CaCo2F6 in P-31m, temperature: 300 by Boltzmann equation in PET-OMat, on a structure that the potential relaxed and DFT didn't (remark: without scattering by spins) -> average phonon thermal conductivity at 300 K from Boltzmann transport with an ML potential 5.35 W m⁻¹ K⁻¹, lattice thermal conductivity along the most conductive direction at 300 K from the Boltzmann transport equation with a machine-learned potential 5.97 W m⁻¹ K⁻¹, lattice thermal conductivity along the least conductive direction at 300 K (BTE, machine-learned potential) 4.11 W m⁻¹ K⁻¹, ratio of largest to smallest principal lattice thermal conductivity at 300 K from the phonon Boltzmann equation with a machine-learnt potential 1.45, direction-averaged LTC in the isotopically pure limit at 300 K (MLP-based phonon BTE) 5.36 W m⁻¹ K⁻¹, κ_ph(300 K) along a from Boltzmann transport with a machine-learned force field 5.97 W m⁻¹ K⁻¹
Co4ZnGa11 in P2/m, temperature: 300 by Boltzmann equation in PET-MAD, on a structure that the potential relaxed and DFT didn't (remark: without scattering by electrons; metallic, and in good metals electrons carry most of the heat; the lattice part leaves out scattering by electrons, so may be too high) -> average phonon thermal conductivity at 300 K from Boltzmann transport with an ML potential 3.38 W m⁻¹ K⁻¹, lattice thermal conductivity along the most conductive direction at 300 K from the Boltzmann transport equation with a machine-learned potential 3.78 W m⁻¹ K⁻¹, lattice thermal conductivity along the least conductive direction at 300 K (BTE, machine-learned potential) 2.78 W m⁻¹ K⁻¹, ratio of largest to smallest principal lattice thermal conductivity at 300 K from the phonon Boltzmann equation with a machine-learnt potential 1.36, direction-averaged LTC in the isotopically pure limit at 300 K (MLP-based phonon BTE) 3.40 W m⁻¹ K⁻¹, κ_ph(300 K) along a from Boltzmann transport with a machine-learned force field 3.76 W m⁻¹ K⁻¹
NaLi3Sn3O8 in R-3m, temperature: 300 by Boltzmann equation in PET-MAD, on a structure that the potential relaxed and DFT didn't -> average phonon thermal conductivity at 300 K from Boltzmann transport with an ML potential 2.61 W m⁻¹ K⁻¹, lattice thermal conductivity along the most conductive direction at 300 K from the Boltzmann transport equation with a machine-learned potential 2.82 W m⁻¹ K⁻¹, lattice thermal conductivity along the least conductive direction at 300 K (BTE, machine-learned potential) 2.20 W m⁻¹ K⁻¹, ratio of largest to smallest principal lattice thermal conductivity at 300 K from the phonon Boltzmann equation with a machine-learnt potential 1.29, direction-averaged LTC in the isotopically pure limit at 300 K (MLP-based phonon BTE) 2.63 W m⁻¹ K⁻¹, average fractional linewidth Γ/ω at T = 300 K from the phonon BTE with an ML potential 7.33 %
CuBS2 in I-42d, temperature: 300 by Boltzmann equation in PET-MAD, on a structure that the potential relaxed and DFT didn't -> average phonon thermal conductivity at 300 K from Boltzmann transport with an ML potential 10.25 W m⁻¹ K⁻¹, lattice thermal conductivity along the most conductive direction at 300 K from the Boltzmann transport equation with a machine-learned potential 11.38 W m⁻¹ K⁻¹, lattice thermal conductivity along the least conductive direction at 300 K (BTE, machine-learned potential) 9.68 W m⁻¹ K⁻¹, ratio of largest to smallest principal lattice thermal conductivity at 300 K from the phonon Boltzmann equation with a machine-learnt potential 1.18, direction-averaged LTC in the isotopically pure limit at 300 K (MLP-based phonon BTE) 10.40 W m⁻¹ K⁻¹, average fractional linewidth Γ/ω at T = 300 K from the phonon BTE with an ML potential 1.62 %
La4Ga6O15 in Ima2, temperature: 300 by Boltzmann equation in PET-MAD, on a structure that the potential relaxed and DFT didn't -> average phonon thermal conductivity at 300 K from Boltzmann transport with an ML potential 1.19 W m⁻¹ K⁻¹, lattice thermal conductivity along the most conductive direction at 300 K from the Boltzmann transport equation with a machine-learned potential 1.42 W m⁻¹ K⁻¹, lattice thermal conductivity along the least conductive direction at 300 K (BTE, machine-learned potential) 0.99 W m⁻¹ K⁻¹, ratio of largest to smallest principal lattice thermal conductivity at 300 K from the phonon Boltzmann equation with a machine-learnt potential 1.43, direction-averaged LTC in the isotopically pure limit at 300 K (MLP-based phonon BTE) 1.19 W m⁻¹ K⁻¹, average fractional linewidth Γ/ω at T = 300 K from the phonon BTE with an ML potential 4.55 %
ZnInGaTe4 in I-4, temperature: 300 by Boltzmann equation in PET-MAD, on a structure that the potential relaxed and DFT didn't -> average phonon thermal conductivity at 300 K from Boltzmann transport with an ML potential 4.80 W m⁻¹ K⁻¹, lattice thermal conductivity along the most conductive direction at 300 K from the Boltzmann transport equation with a machine-learned potential 4.98 W m⁻¹ K⁻¹, lattice thermal conductivity along the least conductive direction at 300 K (BTE, machine-learned potential) 4.46 W m⁻¹ K⁻¹, ratio of largest to smallest principal lattice thermal conductivity at 300 K from the phonon Boltzmann equation with a machine-learnt potential 1.12, direction-averaged LTC in the isotopically pure limit at 300 K (MLP-based phonon BTE) 4.90 W m⁻¹ K⁻¹, average fractional linewidth Γ/ω at T = 300 K from the phonon BTE with an ML potential 0.90 %
Ba4Ta2O9 in P321, temperature: 300 by Boltzmann equation in PET-MAD, on a structure that the potential relaxed and DFT didn't -> average phonon thermal conductivity at 300 K from Boltzmann transport with an ML potential 0.94 W m⁻¹ K⁻¹, lattice thermal conductivity along the most conductive direction at 300 K from the Boltzmann transport equation with a machine-learned potential 0.99 W m⁻¹ K⁻¹, lattice thermal conductivity along the least conductive direction at 300 K (BTE, machine-learned potential) 0.91 W m⁻¹ K⁻¹, ratio of largest to smallest principal lattice thermal conductivity at 300 K from the phonon Boltzmann equation with a machine-learnt potential 1.08, direction-averaged LTC in the isotopically pure limit at 300 K (MLP-based phonon BTE) 0.94 W m⁻¹ K⁻¹, average fractional linewidth Γ/ω at T = 300 K from the phonon BTE with an ML potential 4.70 %
BaTaO3 in Pm-3m, temperature: 300 by Boltzmann equation in PET-MAD, on a structure that the potential relaxed and DFT didn't -> average phonon thermal conductivity at 300 K from Boltzmann transport with an ML potential 18.41 W m⁻¹ K⁻¹, lattice thermal conductivity along the most conductive direction at 300 K from the Boltzmann transport equation with a machine-learned potential 18.41 W m⁻¹ K⁻¹, lattice thermal conductivity along the least conductive direction at 300 K (BTE, machine-learned potential) 18.41 W m⁻¹ K⁻¹, ratio of largest to smallest principal lattice thermal conductivity at 300 K from the phonon Boltzmann equation with a machine-learnt potential 1.00, direction-averaged LTC in the isotopically pure limit at 300 K (MLP-based phonon BTE) 18.52 W m⁻¹ K⁻¹, average fractional linewidth Γ/ω at T = 300 K from the phonon BTE with an ML potential 0.83 %
Nd2Si2O7 in C2/m, temperature: 300 by Boltzmann equation in PET-OMat, on a structure that the potential relaxed and DFT didn't -> average phonon thermal conductivity at 300 K from Boltzmann transport with an ML potential 4.86 W m⁻¹ K⁻¹, lattice thermal conductivity along the most conductive direction at 300 K from the Boltzmann transport equation with a machine-learned potential 6.94 W m⁻¹ K⁻¹, lattice thermal conductivity along the least conductive direction at 300 K (BTE, machine-learned potential) 3.45 W m⁻¹ K⁻¹, ratio of largest to smallest principal lattice thermal conductivity at 300 K from the phonon Boltzmann equation with a machine-learnt potential 2.01, direction-averaged LTC in the isotopically pure limit at 300 K (MLP-based phonon BTE) 4.90 W m⁻¹ K⁻¹, average fractional linewidth Γ/ω at T = 300 K from the phonon BTE with an ML potential 2.46 %; vs experiment: Nd2Si2O7 (P41): thermal conductivity 1.2 W/(m K) (polycrystal, 295 K, steady-state thermoreflectance)
CaTe in F-43m, temperature: 300 by Boltzmann equation in PET-MAD, on a structure that the potential relaxed and DFT didn't -> average phonon thermal conductivity at 300 K from Boltzmann transport with an ML potential 4.42 W m⁻¹ K⁻¹, lattice thermal conductivity along the most conductive direction at 300 K from the Boltzmann transport equation with a machine-learned potential 4.42 W m⁻¹ K⁻¹, lattice thermal conductivity along the least conductive direction at 300 K (BTE, machine-learned potential) 4.42 W m⁻¹ K⁻¹, ratio of largest to smallest principal lattice thermal conductivity at 300 K from the phonon Boltzmann equation with a machine-learnt potential 1.00, direction-averaged LTC in the isotopically pure limit at 300 K (MLP-based phonon BTE) 4.51 W m⁻¹ K⁻¹, average fractional linewidth Γ/ω at T = 300 K from the phonon BTE with an ML potential 1.34 %